We ran PET-OMat-S (machine-learned potential) on NiAl (nickel monoaluminide) (space group Pm-3m) (using the PdAl cell parameters) and found that its aggregate compressional wave velocity VP is 4.734 km s⁻¹, its shear sound speed (polycrystalline) is 2.734 km s⁻¹ and its elastic Debye temperature θD is 370.1 K.

When CuFeC2O6 (space group R-3) (on the lattice of MnFeC2O6) is calculated with MACE-MPA-0 (machine-learned potential), the elastic stiffness c11 is 43.02 GPa, the elastic stiffness c12 is 177.2 GPa, the elastic stiffness c13 is 39.15 GPa, the elastic stiffness c33 is 108.2 GPa and the elastic stiffness c44 is -63.46 GPa.

When cubic silicon nitride (at 8 GPa) is calculated with GFN1-xTB (tight binding), the average electron effective mass is 1.08 m_0. As measured, Si3N4 (amorphous) has an electron mass of 0.5 m_e (film, approximate value).

When HgZn3S4 (space group P3m1) is calculated with PBE0@PBE, the computed lowest direct bandgap is 2.663 eV.

We ran DFT-PBEsol on ordered HgSe0.5Te0.5 (space group R3m) and found that its volume per atom is 31.8 Å³/atom.

We ran DFT-PBEsol on AlB2N2Sb (space group Cm) and found that its crystallographic density Dx is 3.679 g/cm³, its avg. NN distance rNN is 1.674 angstrom, its lattice parameter along the a axis is 8.763 angstrom, its lattice parameter b is 2.608 angstrom, its unit cell dimension c is 8.256 angstrom and its cell angle beta (conventional cell) is 108.3 °.

We ran DFT-PBEsol on a 2D form of ordered In0.5Ga0.5S (using the InGaSe2 cell parameters) (remark: without LO-TO splitting) and found that its maximum zone-center phonon frequency (no LO-TO splitting) is 294 cm^-1.

We ran DFT-PBEsol on CCsNS (space group Pnma) (+1% isotropic strain within the (001) plane) and found that its lattice parameter along the a axis is 8.011 angstrom, its lattice parameter b is 6.294 angstrom, its unit cell dimension c is 8.196 angstrom, its crystallographic density Dx is 3.070 g/cm³, its avg. NN distance rNN is 1.785 angstrom and its minimum distance from Cs to its nearest neighbors is 3.124 angstrom. When CCsNS (Pnma) is measured, a = 7.978, b = 6.332, c = 8.332 Å (diffraction, on the paper's own axes). When unstrained CCsNS (orthorhombic, Pnma) is measured, the density is 2.98 g/cm³.

When AuFe2Ga7Mg2 (space group C2/c) is calculated with DFT-PBE, the volume per atom is 17.6 Å³/atom.

When cubic diamond (carbon) (+1% isotropic strain within the (110) plane) is calculated with PBEsol+D3(BJ), the lowest optical phonon frequency at Γ (imaginary shown as negative) is 1281 cm^-1.

We ran DFT-PBEsol on ordered CdS0.5Te0.5 (space group P3m1) and found that its volume per atom is 29.0 Å³/atom.

We ran r2SCAN+D3(BJ) on AsIn6P5 (space group C222) (-2.4% isotropic strain within the (001) plane) and found that its mh* (harmonic average over directions) is 0.151 m_0.